Computed values

LuF3 (P-3m1), -3.6% uniaxial strain along [0001] by PBE+D3 => E$_{strain}$ 19.78 meV atom⁻¹, longitudinal stress in uniaxial tension (+) or compression (−) -13.18 GPa
AgZn$_{2}$GaO$_{4}$ (P2/m), -1.2% uniaxial strain parallel to [001] by PET-OMat-S (machine-learned potential) => V/N 11.8 A^3/atom
NbWAs2P2 (Cm), +3% strain applied along the [001] axis by TPSS => calculated bandgap 0.00 eV
MgY2NiAg (Cmmm), +1.5% biaxial strain in the (100) plane by PBEsol => maximum distance from Ni to its first-shell neighbors 3.144 Å, strain perpendicular to the (100) plane -1.185 %
ReO3-type aluminum trifluoride, biaxially strained by +1.5% in the (111) plane by GW (G₀W₀@PBEsol) => calculated smallest direct gap 13.11 eV; vs observed: unstrained AlF3 (R-3c): band gap = 11.0 eV (approximate value)
SrSnPb$_{2}$ (P4/mmm), under 0.5 GPa pressure by r2SCAN => volume change -1.217 %
TiW (Cmmm), +1.2% uniaxial strain parallel to [001] by EAM (force field) => E$_{strain}$ 1.913 meV atom⁻¹, longitudinal stress in uniaxial tension (+) or compression (−) 2.999 GPa
HfNb$_{6}$N$_{7}$ (R$\bar{3}$m) by PBEsol => V/N 10.6 A^3/atom
Cr$_{2}$WMoN$_{4}$ (P3m1), P3m1 ordered phase, 4% dissimilar pairs by PBE => ΔH$_{f}$ -0.37 eV per atom
SrZrFe$_{4}$ (F$\bar{4}$3m), under 8 GPa pressure by PBE => unit cell dimension a 7.118 Å, ρ 7.407 g/cm3, mean distance to the closest neighbouring atom 2.654 Å, minimum first-shell distance around Sr 2.952 Å, maximum distance from Sr to its first-shell neighbors 3.082 Å, volume change -7.666 %
K$_{6}$NbAsSe$_{8}$ (R3) by PET-MAD-S 1.6 (machine-learned potential) => ΔH$_{f}$ -1.16 eV per atom
Ru2PS2Br (P21), +0.75% biaxial strain in the (001) plane by PET-MAD-S 1.6 (machine-learned potential) => E$_{strain}$ 2.116 meV atom⁻¹, average in-plane normal stress (+ tensile, − compressive) 2.612 GPa
HfZrGe$_{2}$O$_{8}$ (I$\bar{4}$) by revTPSS => average electron effective mass 0.76 m_0
BaSrTi2O6 (Pmm2) by PBE (remark: without LO-TO splitting) => maximum zone-center phonon frequency (no LO-TO splitting) 685 cm-1
Na2MgSe2 (Ibam), -2.4% uniaxial strain along [001] by LDA => average electron effective mass 0.20 m_0
ordered Ba$_{0.5}$Sr$_{0.5}$H$_{2}$ (P4/mmm) by PBEsol (remark: doubtful) => average electronic part of the relative permittivity 3.963, static refractive index n(0) averaged over directions 1.991
RuVCN (P6$_{3}$mc) by SevenNet-l3i5 (machine-learned potential) => ΔH$_{f}$ -0.15 eV per atom
PbSnAs$_{2}$ (R3m), biaxially strained by +1.6% in the (0001) plane by optB86b-vdW => E$_{strain}$ 3.511 meV atom⁻¹, average in-plane normal stress (+ tensile, − compressive) 1.011 GPa
rocksalt niobium(IV) carbide, biaxially strained by -1.6% in the (001) plane by PBEsol => lowest Γ-point phonon frequency excluding acoustic modes (imaginary reported as negative) 519.9 cm-1
YbMg$_{2}$Bi$_{2}$ (P$\bar{3}$m1) by HSE06 (remark: 4f levels left out) => calculated bandgap 0.90 eV; vs observed: band gap = 0.3 eV (powder, thermal gap from Arrhenius fit of intrinsic resistivity)
ordered GaP$_{0.875}$As$_{0.125}$ (R3), +2% biaxial strain in (0001), no Poisson relaxation by HSE06@PBE (remark: doubtful: the gap is so narrow that the bands may be crossed or inverted) => calculated smallest direct gap 0.120 eV
SbBiO$_{4}$ (Cmcm) by PBEsol => bulk modulus B 107 GPa
SrAl$_{2}$SnO$_{6}$ (R32) by r2SCAN => average electron effective mass 0.32 m_0
SnSi$_{4}$CGe$_{4}$ (R3m) by PET-OMAD-S (machine-learned potential) => bulk modulus B 78 GPa
HfTa$_{3}$C$_{4}$ (Pm$\bar{3}$m), with the lattice vectors of Ta$_{3}$NbC$_{4}$ by LDA => calculated bandgap 0.00 eV
ZrO2 (P42/nmc), -1.6% uniaxial strain along [100] by PBEsol => E$_{strain}$ 2.249 meV atom⁻¹, longitudinal stress in uniaxial tension (+) or compression (−) -3.891 GPa
Fe$_{5}$Co$_{2}$Pt$_{2}$Ni (P4/mmm), +2% [110] uniaxial strain, lateral dimensions fixed by SevenNet-l3i5 (machine-learned potential) (remark: doubtful: it relaxed to a cell whose proportions differ from the given one's by over 8%) => E$_{strain}$ 1.552 meV atom⁻¹, longitudinal stress in uniaxial tension (+) or compression (−) 2.141 GPa
InAlO$_{3}$ (R3c) by MACE-MPA-0 (machine-learned potential) => bulk modulus B 167 GPa
In$_{2}$GaP$_{3}$ (Imm2), -0.75% uniaxial strain parallel to [100] by LDA => average electron effective mass 0.07 m_0
HfVSe$_{4}$ (Pc) by PBEsol => net magnetization 0.17 μB per atom
CsCl-type AgLi (Pm$\bar{3}$m) by MACE-MPA-0 (machine-learned potential) => V/N 16.1 A^3/atom; vs observed: volume = 15.90 Å³/atom (diffraction)
TaCrP$_{8}$ (C2), biaxially strained by +1% in the (001) plane by PBEsol => electronic density of states near the Fermi level (within about 0.2 eV) 0.259 states/eV per atom, E$_{strain}$ 3.475 meV atom⁻¹, average in-plane normal stress (+ tensile, − compressive) 3.541 GPa